DFT results

| crystal | symmetry | case | theory | electron affinity χ [eV] | experiment |
|---|---|---|---|---|---|
| beta-gallium mononitride(110) slab | - | 8.0 Å film | DFT-PBE | 4.3 | GaN (P63mc): electron affinity 4.1 eV (n-type) |
| CsCl | - | (110) film, about 8 Å thick, with Ag for the outermost Cs | DFT-PBE | 6.2 | - |
| ScIn3C3(11-20) slab | P-6m2 | 5.7 Å film | DFT-r2SCAN | 4.4 | - |
| BiSbS3 | C2/m | two-dimensional crystal, 1 layer | PBE+D3(BJ) | 4.9 | - |
| Rb2SnF6 | P-3m1 | (10-10) surface, 16.1 Å film | HSE06@PBE | 1.7 | - |
| ordered Ga0.2Al0.8As(100) slab | I-4 | 9.0 Å film | DFT-r2SCAN | 4.4 | - |
| K3P | P63/mmc | (0001) surface, 15.2 Å film | DFT-PBE | 1.9 | - |
| IrAgTe4 | P21/c | (010) surface, 6.6 Å film | DFT (LDA) | 4.6 | - |
| beta-Si3N4 | P63/m | (0001) surface, 5.8 Å film | DFT-PBE | 3.8 | Si3N4 (amorphous): electron affinity 2.1 eV |
| Y2O3 | R-3c | (0001) surface, 12.5 Å film | HSE06@PBE | 1.0 | Y2O3 (Ia-3): electron affinity 1.84 eV |
| GaAl3PAs3 | Cm | (010) surface, 6.0 Å film | DFT-r2SCAN | 5.0 | - |
| ordered InP0.6Sb0.4(100) slab | Imm2 | 8.6 Å film | DFT-PBEsol | 3.9 | - |
| BiSbTe3 | - | two-dimensional crystal | DFT-PBE | 4.2 | - |
| ordered MoSeS0.5Te0.5 | - | two-dimensional crystal | DFT (LDA) | 3.9 | - |
| silicon(IV) oxide(010) slab | Pna2_1 | 14.1 Å film | DFT-PBEsol | 4.2 | SiO2 (phase not stated): electron affinity 0.9 eV |
| indium(II) telluride | R3m | two-dimensional crystal, 2 layers | RPBE+D3 | 4.0 | - |
| potassium bismuth disulfide | - | thin (11-20)-oriented layer, about 10 Å thick, with Rb for the outermost K | WC | 2.8 | - |
| Al3P2As(11-20) slab | P3m1 | 9.8 Å film | DFT-PBEsol | 4.8 | - |
| silver diphosphide(001) slab | P2_1/c | 7.1 Å film | DFT-PBEsol | 5.1 | - |
| Al4N3P(11-20) slab | P3m1 | 4.9 Å film | DFT (LDA) | 3.8 | - |
| ZB indium monophosphide(110) slab | - | 4.2 Å film | HSE06@PBE | 3.4 | electron affinity 4.4 eV ((110) face, derived from the photoelectric threshold) |
| GaAlN2 | R3m | (11-20) surface, 9.4 Å film | HSEsol | 3.2 | - |
| wurtzite aluminum monophosphide(11-20) slab | P6_3mc | 3.9 Å film | DFT-PBEsol | 3.9 | - |
| alpha-gallium sesquioxide(0001) slab | R-3c | 9.1 Å film | rSCAN | 4.1 | Ga2O3 (C2/m): electron affinity 4 eV |